Simulation summary

[PET-MAD-S 1.6+D3(BJ) (machine-learned potential)] Ga4TeSe3 [P3m1, #156] (remark: without LO-TO splitting): highest zone-center phonon frequency = 304 cm-1
[PBEsol] trigonal Te, uniaxial strain ε = -2.25% along [11-20] (remark: without LO-TO splitting): highest zone-center phonon frequency = 125 cm-1; vs experiment: unstrained Te (P3221): highest zone-centre phonon = 141 cm⁻¹ (Raman at room temperature)
[PBE] Na3As-type Rb3As [P63/mmc], -1% biaxial strain in the (0001) plane (remark: without LO-TO splitting): highest zone-center phonon frequency = 97 cm-1
[PBE] Pb2ZrTiO6 [Pmm2, #25] (remark: without LO-TO splitting): highest zone-center phonon frequency = 718 cm-1
[PBEsol] Cu2CdTiS4 [I-42m, #121], ε_biax = -2.25% in the (110) plane (remark: without LO-TO splitting): highest zone-center phonon frequency = 423 cm-1
[RPBE] C3Si [P-4m2, #115], ε_biax = -1% in the (001) plane (remark: without LO-TO splitting): highest zone-center phonon frequency = 1039 cm-1
[PBE+D3(BJ)] γ-CuBr [F-43m, #216], uniaxial strain ε = -1% along [111] (remark: without LO-TO splitting): highest zone-center phonon frequency = 155 cm-1; vs experiment: unstrained CuBr (F-43m): highest zone-centre phonon = 138 cm⁻¹ (single crystal, 80 K, Raman)
[PBEsol] GaNbC2 [P63mc], -1.5% biaxial strain in the (11-20) plane (remark: without LO-TO splitting): highest zone-center phonon frequency = 775 cm-1
[MACE-MPA-0 (machine-learned potential)] TiTa2NbO8 [Cmmm] (remark: without LO-TO splitting): highest zone-center phonon frequency = 624 cm-1
[PBE+D3(BJ)] H2CdO2 [P-3m1, #164] (remark: without LO-TO splitting): highest zone-center phonon frequency = 3684 cm-1; vs experiment: highest zone-centre phonon = 3607 cm⁻¹ (powder, infrared absorption)
[PET-OMat-S (machine-learned potential)] GaScN2 [R3m], on the lattice of GaAlN2 (remark: without LO-TO splitting): highest zone-center phonon frequency = 765 cm-1
[PET-OMAD-S (machine-learned potential)] GaAl2 [P-3m1, #164], uniaxial ε_[0001] = +3%, ε_⊥ = 0 (remark: without LO-TO splitting): highest zone-center phonon frequency = 246 cm-1